First-principles data

O2Sn (space group I4/m), [100]–[001] shear strain: +3.38% by HSE06@PBE => theoretical smallest valence-to-conduction band gap at the same k-point 3.749 eV [observed: unstrained O2Sn (tetragonal, P42/mnm): band gap = 3.6 eV]
Bi2Cu3K2Rb (space group R-3m) by DD-PBE0+SOC => theoretical smallest valence-to-conduction band gap at the same k-point 1.613 eV
Ca2GeS4 (space group P2_1/m) by revPBE0 => theoretical smallest valence-to-conduction band gap at the same k-point 4.180 eV
Hg4PbS5 (space group I-4m2) by DFT-HSE06 => theoretical smallest valence-to-conduction band gap at the same k-point 0.900 eV
wurtzite MgTe (space group P63mc), -4.5% uniaxial strain along [11-20], other dimensions held by r2SCAN0 => theoretical smallest valence-to-conduction band gap at the same k-point 4.452 eV, strain energy 13.30 meV atom⁻¹, uniaxial stress (tension positive) -2.897 GPa [observed: unstrained MgTe (β, wurtzite, P63mc): band gap = 3.49 eV (direct)]
PbCdTe2 (space group P3m1) by HSE06@PBE => theoretical smallest valence-to-conduction band gap at the same k-point 1.925 eV
ordered Cd0.2Zn0.8O (space group I4/mmm) by DFT-HSE06 => theoretical smallest valence-to-conduction band gap at the same k-point 3.097 eV
F6HgMgRb2 (space group Fm-3m) by HSE12 => theoretical smallest valence-to-conduction band gap at the same k-point 5.688 eV
rutile MnO2, +1.5% biaxial strain parallel to (001), zero out-of-plane strain by DFT-HSE06 => theoretical smallest valence-to-conduction band gap at the same k-point 1.641 eV, largest on-site spin moment 2.555 Bohr magnetons, strain energy 7.166 meV atom⁻¹, avg. in-plane stress (+ = tension) 8.091 GPa [observed: unstrained MnO2 (P42/mnm): ordered moment = 2.34 μB (for Mn); unstrained MnO2 (pyrolusite, P42/mnm): band gap = 0.25 eV]
CdO7Si2Zr (space group C2), uniaxial strain ∥ [100]: -4.5% by evGW@r2SCAN => theoretical smallest valence-to-conduction band gap at the same k-point 6.928 eV
CaAlBSnO6 (space group R3) by DFT-HSE06 => theoretical smallest valence-to-conduction band gap at the same k-point 4.737 eV
C14H12O8S4 (space group P-1), (001) plane strained biaxially by +1% by HSE06+D3 => theoretical smallest valence-to-conduction band gap at the same k-point 1.780 eV
chalcopyrite-type Sb2SnZn, uniaxial strain ∥ [110]: +1.6% by DFT-HSE06 => theoretical smallest valence-to-conduction band gap at the same k-point 0.405 eV [observed: unstrained Sb2SnZn (I-42d): band gap = 0.4 eV]
C4H6Se2 (space group P2_1/c) by r2SCAN+D3(BJ) => theoretical smallest valence-to-conduction band gap at the same k-point 1.363 eV
C13H6F3I2N (space group P2_12_12_1), at p = 6 GPa by B1WC => theoretical smallest valence-to-conduction band gap at the same k-point 2.595 eV
Cl6Cs2LiSc (space group Fm-3m) by evGW@r2SCAN => theoretical smallest valence-to-conduction band gap at the same k-point 8.541 eV